Calculated properties

RuIr (11-20) in P-6m2, hexagonal, 5.5-Å-thick slab by DFT-PBE → WF 4.7 eV
hcp Sc in P63/mmc, (0001) surface, 10.2 Å film by rSCAN → WF 3.8 eV; vs measured: Sc (P63/mmc): work function 3.5 eV